When the neutral O self-interstitial (O$_\text{i}$) in strontium copper iron oxide (Sr$_{3}$CuFe$_{2}$O$_{6}$) in No. 123 (48-atom host supercell, chemical potentials taken from the elemental phases) is calculated with revPBE (remark: doubtful: it includes the strain energy of another functional's geometry), the E$_{form}$ is -2.45 eV.

When Sn-site Sb (Sb$_\text{Sn}$) in cadmium tin telluride (CdSnTe$_{3}$) in No. 160 (dopant: Sb, 14.3%) is calculated with WC, the DOS within ~0.4 eV of E$_{F}$ is 0.569 states/eV per atom.

When a 2D sheet of 4Hc-tantalum diselenide (2L) is calculated with PBE+D3(BJ), the cleaving energy is 0.60 J m⁻².

We ran r2SCAN meta-GGA on a (1 0 0)-oriented surface of Ta$_{2}$Ga$_{3}$ intermetallic in No. 83 (15.8-Å-thick slab) (remark: doubtful: it includes the strain energy of another functional's geometry) and found that its surface energy σ is 1.92 J m⁻².

When iridium nickel silicide (IrNiSi) in No. 189 is calculated with PET-OMat-S (machine-learned potential), the K$_{0}$ is 238 GPa.

When the (11-20) 3R-CuYO$_{2}$ surface (7.0-Å-thick slab) is calculated with SevenNet-0 (machine-learned potential), the surface energy σ is 0.88 J m⁻².

We ran HSEsol on Au3NbSe2S2 in Cmm2 and found that its calculated E$_{g}$ is 1.23 eV.

When Ti$_{2}$SiGe in No. 47 is calculated with PET-MAD-S 1.6 (machine-learned potential), the K$_{0}$ is 125 GPa.

We ran vdW-DF2 on the (0 0 1) scheelite lutetium orthovanadate surface (11.0-Å-thick slab) (remark: doubtful: it includes the strain energy of another functional's geometry) and found that its surface energy σ is 0.71 J m⁻².

When IrRhNiAl$_{3}$ intermetallic in No. 99 is calculated with DFT (PBE), the lattice constant a is 2.979 Å, the lattice constant c is 8.890 Å, the theoretical density is 9.152 g/cc, the average nearest-neighbor distance is 2.561 Å and the shortest nearest-neighbor distance is 2.521 Å.

We ran HSE06@PBE on magnesium cadmium zinc oxide (MgCdZnO$_{3}$) in No. 8 and found that its calculated minimum direct energy gap is 2.439 eV.

Experiment gives HgS (F-43m) a volume of 25.05 Å³/atom (diffraction). When mercuric sulfide in No. 186 is calculated with Stillinger-Weber (force field), the cell volume per atom is 25.1 A^3/atom.